Computed values

Crystal  Space group  Case  Method  Remark  Result  experiment
cubic antiperovskite Ca3NSb  -  -  DFT-PBE  -  hole mass (harmonic mean over directions) 0.165 m_e  -
alpha-Hf  -  sheared by +4.5% between the [0001] and [11-20] axes  revPBE  -  density of states within about 0.2 eV of the Fermi level 0.812 states/eV per atom; mean Fermi velocity 3.878 10⁵ m/s; Drude plasma energy (mean over directions) 4.078 eV; resistivity times mean free path, ρλ (mean over directions) 13.93 10⁻¹⁶ Ω m²; energy relative to the unstrained cell 8.267 meV/atom; shear stress 2.493 GPa  -
CaZn2O3  I4/mmm, No. 139  -  rigid-ion Morse (force field)  -  elastic constant C44 20.28 GPa; Poisson's ratio (Hill average) 0.344; longitudinal speed of sound in a polycrystal 6.090 km/s; transverse speed of sound in a polycrystal 2.970 km/s; elastic Debye temperature 447.1 K  -
face-centered cubic Al  -  -  PET-MAD-S 1.6 (machine-learned potential)  -  volume 15.9 Å³ per atom  volume 16.41 Å³/atom (diffraction)
brucite MgH2O2  P-3m1  -  PBE+D3(BJ)  -  bulk modulus 56 GPa  bulk modulus 42 GPa (brucite)
AlBNP  P3m1, No. 156  uniaxial strain ∥ [11-20]: +1%  DFT-PBE  -  mean electron mass 0.27 electron masses  -
MgZnO2  R3m  +1.5% biaxial strain in the (0001) plane  DFT (LDA)  -  calculated band gap 1.85 eV  MgZnO2 (alloy, P63mc): band gap 4.5 eV (film)
B1 TaC  -  -  DFT-PBEsol  -  electrons' mean free path at 300 K 4.750 nm  -
wurtzite ZnO  P63mc, No. 186  +1.6% biaxial strain parallel to (0001), zero out-of-plane strain  DFT-PBE  -  hole mass (harmonic mean over directions) 0.446 m_e  unstrained ZnO (wurtzite, P63mc): hole mass 0.59 m_e
ScAlAs2  P3m1, No. 156  -  DFT-PBEsol  without LO-TO splitting  top optical phonon 325 cm⁻¹  -
K  Im-3m, No. 229  at p = 1 GPa  PET-MAD-S 1.6 (machine-learned potential)  -  volume 60.8 Å³ per atom  K (Im-3m) at ambient pressure: volume 71.77 Å³/atom (66 K, diffraction)
cubic ZnS  -  under biaxial strain of +3% in the (001) plane  DFT-HSE06  -  calculated band gap 3.24 eV  unstrained ZnS (β, F-43m): band gap 3.54 eV (300 K)